Simulation summary

1. CaZnSi (P6$_{3}$/mmc): DFT-HSE06 (remark: without LO-TO splitting) top zone-centre optical mode 323 cm^-1
2. zincblende cadmium sulfide (F$\bar{4}$3m), sheared by +6.75% between the [001] and [110] axes: PBEsol+D3(BJ) lowest optical phonon frequency at Γ (imaginary shown as negative) 240.7 cm^-1
3. calcium selenogallate (I422): DFT-r2SCAN average volume per atom 25 Å³ per atom; vs experiment: CaGa2Se4 (Fddd): volume = 25.00 Å³/atom (diffraction)
4. V4GaC2As (P-6m2): PET-OMAD-S (machine-learned potential) average volume per atom 12 Å³ per atom
5. copper aluminum diselenide (P$\bar{4}$m2), in the unit cell of CuAlS$_{2}$: DFT-PBEsol theoretical smallest direct gap 1.492 eV; vs experiment: unstrained CuAlSe2 (I-42d): band gap = 2.67 eV (295 K)
6. Ga2AsSb (P-4m2), +2.25% biaxial strain in the (001) plane: B1WC theoretical smallest direct gap 0.473 eV; vs experiment: unstrained GaAs0.5Sb0.5 (alloy, F-43m): band gap = 0.81 eV
7. InGa3P2As2 (R3m), +2.25% shear strain between [0001] and [1-100]: DFT-r2SCAN E$_{strained}$ − E$_{unstrained}$ 1.434 meV per atom, shear stress τ 0.900 GPa
8. yttrium fluoroselenide (P4/nmm): SevenNet-l3i5 (machine-learned potential) (remark: without LO-TO splitting) top zone-centre optical mode 274 cm^-1
9. yttrium disilicate (Fd$\bar{3}$m): r2SCAN+rVV10 electron effective mass m* 1.30 m_0
10. AgZnSH (R$\bar{3}$m): r2SCAN+D3(BJ)-ATM+SOC harmonic average of the effective mass of holes over crystal directions 0.552 m_0
11. K$_{2}$MoF$_{5}$ (P4/mmm): DFT-r2SCAN (remark: not the ground state) electron effective mass m* 0.77 m_0
12. ordered Ga$_{0.5}$Al$_{0.5}$N (R3m), (10$\bar{1}$0) in-plane biaxial strain of +2%: DFT-PBEsol total (electronic + ionic) dielectric constant 10
13. Rb$_{4}$TlBr$_{5}$ (I4): DFT-PBEsol ε$_{∞}$ (isotropic average) 2.996, n$_{avg}$ (long-wavelength limit, mean over directions) 1.731, optical anisotropy Δn (n$_{e}$ − n$_{o}$) 0.026
14. ordered Hf$_{0.5}$Zr$_{0.5}$Se$_{1.5}$Te$_{0.5}$ (P3m1), under uniaxial strain of -1.5% in the [1$\bar{1}$00] direction: SCAN theoretical VBM–CBM gap 0.0 eV
15. Ga$_{4}$AlAs$_{4}$N (P1): DFT-HSE06 (remark: doubtful: it includes the strain energy of another functional's geometry) enthalpy of mixing ΔH$_{mix}$ from the I$\bar{4}$ end members Ga$_{4}$AlN$_{5}$ and Ga$_{4}$AlAs$_{5}$ 97.32 meV per atom
16. W$_{3}$VC$_{2}$Si$_{2}$ (P3m1), in the unit cell of W$_{3}$TiC$_{2}$Si$_{2}$: DFT-PBEsol density of states N(E) averaged over approximately E$_{F}$ ± 0.2 eV 0.576 states/eV per atom
17. HfMoSn (I4/mmm): DFT-HSE06 average volume per atom 20 Å³ per atom
18. VPd$_{2}$ (Immm), under uniaxial strain of -1.6% in the [001] direction: DFT-HSE06 average volume per atom 14 Å³ per atom; vs experiment: unstrained VPd2 (Immm): volume = 14.18 Å³/atom (diffraction)
19. ZrTiPt (P4/nmm): MS1 formation energy -0.8 eV atom⁻¹
20. palladium dioxide (P6$_{3}$mc): rev-vdW-DF2 average volume per atom 12 Å³ per atom
21. K2Li2SSe (P4mm): DFT-PBEsol K$_{0}$ 29 GPa
22. CoSb2-type iridium pernitride, (010) in-plane biaxial strain of -2.4%: DFT-HSE06 theoretical VBM–CBM gap 1.4 eV
23. ZrCuGe$_{2}$ (P4/nmm): DFT-r2SCAN average volume per atom 16 Å³ per atom
24. Sn$_{2}$Pb$_{3}$Se$_{2}$Te$_{3}$ (R3m), under uniaxial strain of -1.6% in the [1$\bar{1}$00] direction: rSCAN theoretical VBM–CBM gap 0.3 eV